[GGA-PBEsol] MgHg5Se4Te2 (P31m, trigonal) (remark: without LO-TO splitting): top optical phonon = 250 cm⁻¹
[GGA-PBEsol] YLaAl4 (F-43m, cubic), at the lattice parameters of YScAl4: lowest optical phonon at the zone centre (negative if imaginary) = 147.8 cm⁻¹
[SOGGA] WIr2Ni (P4/mmm, tetragonal): density of states within about 0.2 eV of the Fermi level = 0.978 states/eV per atom, mean Fermi velocity = 2.895 10⁵ m/s
[PET-OMat-S (machine-learned potential)] MgHg3SeTe3 (R3m), +1.6% biaxial strain in the (0001) plane, other dimensions held: energy relative to the unstrained cell = 4.324 meV/atom, mean in-plane stress, positive in tension = 1.208 GPa
[GGA-PBEsol] ScGaAl2N4 (Pm, monoclinic), ε_biax = -1.5% in the (100) plane, all other strains zero: theoretical smallest direct gap = 3.383 eV
[HISS] CaAuZn2Sn (I4mm, tetragonal): theoretical band gap = 0.00 eV
[PBE0-1/3] ZrSn2C3 (Imm2, orthorhombic) (remark: without LO-TO splitting): top optical phonon = 669 cm⁻¹
[GGA-PBEsol] Cu3BiSe4 (P-43m): energy of formation = -0.15 eV per atom
[HSE] hexagonal perovskite Ba5Ta4O15, uniaxially strained by +0.8% along [1-100]: volume = 14.4 Å³ per atom [measured: unstrained Ba5Ta4O15 (P-3m1): volume = 14.23 Å³/atom (diffraction)]
[r²SCAN] SrPdF6 (Fm-3m, cubic), +3% (001) biaxial strain: density = 3.042 g/cm³, mean distance to the nearest neighbour = 1.975 Å, shortest distance from F to its first shell of neighbours = 1.909 Å, longest distance from F to its first shell of neighbours = 1.926 Å, strain normal to the (001) plane = -0.459 %
[PET-OMat-S (machine-learned potential)] InBAl3Sb5 (Imm2, orthorhombic): volume = 28.8 Å³ per atom
[GGA-PBEsol] FrCsKLaI6 (F-43m, cubic): mean electronic relative permittivity = 3.301, long-wavelength refractive index (mean over directions) = 1.817, birefringence (extraordinary less ordinary index) = 0.000